Computed values

formula	space group	system	method	result	experiment
CoBO₃	P6₃/m, hexagonal	-	r2SCAN+U	bulk modulus 100 GPa	-
BaNd₂MgO₅	Immm, orthorhombic	-	DFT (r2SCAN)	density 6.55 g/cm³; energy above competing phases 1 meV/atom	-
magnesium thiochromite	Fd3̄m, cubic	-	DFT (r2SCAN)	calculated least direct gap 1.76 eV	-
BaSn	P212121	-	DFT-PBE	density 5.41 g/cm³; energy above competing phases 51 meV/atom; cohesive energy 3.19 eV/atom	-
La₂Mn₃O₆	P1̄, triclinic	-	r2SCAN+U	density 5.08 g/cm³; energy above competing phases 171 meV/atom	-
BaSrTc₂O₆	Fm3̄m, cubic	-	hybrid DFT (HSE06)	formation energy -2.3 eV/atom	-
Mn₂CoPt	Fm3̄m, cubic	-	DFT (r2SCAN)	density 11.23 g/cm³; cohesive energy 4.65 eV/atom; states at Fermi level 0.48 per eV per atom	-
CaFeO₂Cl	C2/m, monoclinic	-	DFT-PBE	formation energy -2.0 eV/atom	-
diphosphorus tetrahydride	P2₁/c, monoclinic	-	r2SCAN+D4	magnetic moment 0.0 μB/atom	-
K13Fe4O17	P1	-	r2SCAN+U	volume 18 Å³/atom	-
BiMnF₈	Imm2, orthorhombic	-	r2SCAN+U+rVV10	volume 13 Å³/atom	-
ScHfPt₂In	P4₂/mnm, tetragonal	-	DFT (r2SCAN)	formation energy -1.1 eV/atom	-
CuBe₂GaTe₄	I4̄2m, tetragonal	-	r2SCAN+rVV10	density 5.58 g/cm³; energy above competing phases 18 meV/atom; cohesive energy 3.49 eV/atom	-
NaBa₂ScO₄	P4/mmm, tetragonal	-	hybrid DFT (HSE06)	calculated least direct gap 1.98 eV	-
Y3RuI3	P21/m	-	DFT (r2SCAN)	density 5.44 g/cm³; energy above competing phases -8 meV/atom; cohesive energy 4.36 eV/atom; states at Fermi level 0.27 per eV per atom	-
Cu3Au-type La₃In	-	-	DFT (r2SCAN)	density 6.73 g/cm³; energy above competing phases 6 meV/atom; cohesive energy 3.93 eV/atom; states at Fermi level 1.18 per eV per atom	-
thortveitite (scandium pyrosilicate)	C2/m, monoclinic	-	a Pourbaix diagram (r2SCAN, with tabulated energies of ions and oxides)	log10 of its solubility in mol/kg at pH 13 and 1 V -4.3	-
CsSn₂Cl₅	I4/mcm, tetragonal	-	DFT (r2SCAN)	volume 32 Å³/atom	volume = 30.91 Å³/atom (diffraction)
Ta₂Mo₆Ir	R3̄, rhombohedral	-	the learned potential PET-MAD, at its own relaxed structure and not DFT's	volume in a learned potential, at its own relaxed structure 15.99 Å³ per atom; formation energy in a learned potential, at its own relaxed structures -0.136 eV per atom; energy above rivals in a learned potential, at its own relaxed structures 75 meV per atom	-
α-copper(II) orthovanadate	P1̄, triclinic	-	DFT (r2SCAN)	calculated band gap 1.1 eV	band gap = 2.18 eV (powder, diffuse reflectance)
KSrP	P6₃/mmc, hexagonal	-	LAK	density 3.09 g/cm³; energy above competing phases 49 meV/atom	-
chalcopyrite CuGaTe2	I-42d	temperature: 300, doping: 20	a constant relaxation time in r2SCAN with spin-orbit coupling	Seebeck coefficient with 10²⁰ electrons per cm³ at 300 K from the bands alone -95 μV/K; Seebeck coefficient with 10²⁰ holes per cm³ at 300 K from the bands alone 89 μV/K	-
K2PdBr2F2	Cmmm	-	DD-r2SCANH with spin-orbit coupling	excess of the least direct gap over the band gap by DD-r2SCANH 0.00 eV	-
NaCrO2	P63mc	-	DFT-PBE	density 4.24 g/cm³; energy above competing phases 28 meV/atom; cohesive energy 4.74 eV/atom	-